First-principles data

beryllium aluminium oxide (No. 227) was studied in HSE06, where its theoretical least direct gap equals 8.64 eV. When BeAl2O4 (Pnma) is measured, the band gap is 9.0 eV (approximate value). Within r2SCAN, the lanthanum indium tin selenide LaInSn3Se5 (No. 160) is found to have a theoretical least direct gap of 0.64 eV. Within HSE06, the gallium aluminum nitride Ga3AlN4 (No. 31) is found to have a theoretical least direct gap of 3.82 eV, a theoretical band gap with spin-orbit coupling of 3.81 eV, a density of 5.45 g/cm³ and an energy above competing phases of 2 meV/atom. In experiments on Al0.25Ga0.75N (alloy, amorphous), the optical gap is 4.1 eV (film, from transmission cutoff near 300 nm, UV-visible transmission). In experiments on Ga3AlN4 (alloy, P63mc), the band gap is 3.95 eV (film, 106 nm, 300 K, spectroscopic ellipsometry). Within HSE06, the thallium cadmium zinc telluride Tl8Cd3Zn9Te16 (No. 3) is found to have a theoretical least direct gap of 1.93 eV. K2FeGeO4 (No. 29) was studied in r2SCAN+U, where its theoretical least direct gap equals 1.62 eV. Within HSE06, CuTeSeI (No. 14) is found to have a theoretical least direct gap of 1.86 eV. the barium lanthanum manganese sulfide BaLa2MnS5 (No. 140) was studied in HSE06, where its theoretical least direct gap equals 2.33 eV. Within HSE06, Sr3TeO6 (P21/c) is found to have a theoretical least direct gap of 5.42 eV, a density of 5.44 g/cm³ and an energy above competing phases of -174 meV/atom. Within r2SCAN+U, the strontium copper oxide Sr3Cu4O8 (No. 72) is found to have a theoretical least direct gap of 0.64 eV. RbLi2I2Br (No. 44) was studied in r2SCAN, where its theoretical least direct gap equals 4.77 eV. the rubidium indium antimonide Rb3In10Sb7 (No. 9) was studied in HSE06, where its theoretical least direct gap equals 0.51 eV. HgBe4TeSe3 (No. 156) was studied in HSE06, where its theoretical least direct gap equals 2.05 eV. the bismuth rhodium telluride BiRhTe (No. 198) was studied in HSE06, where its theoretical least direct gap equals 0.62 eV. BeSiS3 (No. 136) was studied in r2SCAN, where its theoretical least direct gap equals 3.43 eV. Within HSE06, the thallium indium gallium telluride Tl2InGaTe4 (No. 125) is found to have a theoretical least direct gap of 1.00 eV. In the lab, Tl2InGaTe4 (alloy, I4/mcm) shows a band gap of 0.85 eV (thermal gap from resistivity and Hall carrier density). Sr4BeSi3B2O14 (No. 1) was studied in HSE06, where its theoretical least direct gap equals 6.74 eV.